First-principles data

formula	space group	method	remark	result	measured
MoO3·H2O	P21, monoclinic	r2SCAN+rVV10	-	ν of the most intense IR absorption 614 cm-1; IR intensity of the strongest mode 2440 km/mol per formula unit; summed intensity of all IR-active modes per unit volume 143.32 km/mol per Å³; maximum phonon frequency ω_max at the Gamma point (no NAC) 3683 cm-1	-
KNbO3	Pnma, orthorhombic	r²SCAN	-	ν of the most intense IR absorption 196 cm-1; IR intensity of the strongest mode 2093 km/mol per formula unit; summed intensity of all IR-active modes per unit volume 149.16 km/mol per Å³; strongest IR peak intensity normalized to the sum of all IR intensities 22 %; maximum phonon frequency ω_max at the Gamma point (no NAC) 902 cm-1	KNbO3 (orthorhombic perovskite, Amm2): highest zone-centre phonon 601 cm⁻¹ (ceramic, Raman)
CaSnO3	Imma	r²SCAN	with a line 98% as strong at 642 cm⁻¹	ν of the most intense IR absorption 316 cm-1	-
NaCo(CO3)2	R-3	PBEsol	-	ν of the most intense IR absorption 1361 cm-1; IR intensity of the strongest mode 8105 km/mol per formula unit; summed intensity of all IR-active modes per unit volume 95.49 km/mol per Å³; strongest IR peak intensity normalized to the sum of all IR intensities 88 %; maximum phonon frequency ω_max at the Gamma point (no NAC) 1416 cm-1	-
KZn(SO4)Cl	P4/n	PBEsol	-	ν of the most intense IR absorption 1069 cm-1; IR intensity of the strongest mode 2242 km/mol per formula unit; summed intensity of all IR-active modes per unit volume 29.69 km/mol per Å³; strongest IR peak intensity normalized to the sum of all IR intensities 56 %; maximum phonon frequency ω_max at the Gamma point (no NAC) 1153 cm-1	-
BaTiO3	P4bm	r²SCAN	-	ν of the most intense IR absorption 164 cm-1; IR intensity of the strongest mode 3443 km/mol per formula unit; summed intensity of all IR-active modes per unit volume 129.57 km/mol per Å³; strongest IR peak intensity normalized to the sum of all IR intensities 41 %; maximum phonon frequency ω_max at the Gamma point (no NAC) 741 cm-1	BaTiO3 (P4mm): highest zone-centre phonon 515 cm⁻¹ (single crystal, Raman)
Li2ZrF6	P-31m, trigonal	r²SCAN	-	ν of the most intense IR absorption 320 cm-1; IR intensity of the strongest mode 1094 km/mol per formula unit; summed intensity of all IR-active modes per unit volume 34.34 km/mol per Å³; strongest IR peak intensity normalized to the sum of all IR intensities 32 %; maximum phonon frequency ω_max at the Gamma point (no NAC) 579 cm-1	-
K2Ti2O5	C2/m, monoclinic	r2SCAN+rVV10	-	ν of the most intense IR absorption 478 cm-1; IR intensity of the strongest mode 2257 km/mol per formula unit; summed intensity of all IR-active modes per unit volume 60.82 km/mol per Å³; maximum phonon frequency ω_max at the Gamma point (no NAC) 910 cm-1	-
BeS	P63mc, hexagonal	r²SCAN	-	ν of the most intense IR absorption 565 cm-1; IR intensity of the strongest mode 739 km/mol per formula unit; summed intensity of all IR-active modes per unit volume 39.46 km/mol per Å³; strongest IR peak intensity normalized to the sum of all IR intensities 65 %; maximum phonon frequency ω_max at the Gamma point (no NAC) 650 cm-1	-
KLiCo2O4	R-3m	PBEsol	-	ν of the most intense IR absorption 528 cm-1; IR intensity of the strongest mode 1864 km/mol per formula unit; summed intensity of all IR-active modes per unit volume 46.58 km/mol per Å³; strongest IR peak intensity normalized to the sum of all IR intensities 54 %; maximum phonon frequency ω_max at the Gamma point (no NAC) 599 cm-1	-